## Cd2SSe (R3m, no. 160)
DFT (LDA) results
cell volume per atom: 26 Å³ per atom

## ScAgC2 (P4/nmm)
DFT-PBE results
cell volume per atom: 13 Å³ per atom

## PtPd4CoSi3 (Pm, no. 6)
MACE-MPA-0 (machine-learned potential) results
cell volume per atom: 14 Å³ per atom

## PbSnAs2 (R3m, no. 160)
PBE+D3(BJ) results
cell volume per atom: 34 Å³ per atom

## SnGe2Se3 (Cm), +0.8% biaxial strain in the (001) plane
SevenNet-0 (machine-learned potential) results
cell volume per atom: 26 Å³ per atom

## α′-NaV2O5, at p = 3 GPa
PET-OMat-S (machine-learned potential) results
cell volume per atom: 12 Å³ per atom
observed: NaV2O5 (Pmmn) at ambient pressure: volume = 12.25 Å³/atom (295 K, diffraction)

## NiSi (Pmmn, no. 59)
DFT-PBEsol results
cell volume per atom: 11 Å³ per atom
observed: NiSi (Pnma): volume = 12.09 Å³/atom (diffraction)

## Ga3AlAs4 (P3m1, no. 156), uniaxial strain ε = +0.75% along [0001]
MACE-MPA-0+D3(BJ) (machine-learned potential) results
cell volume per atom: 23 Å³ per atom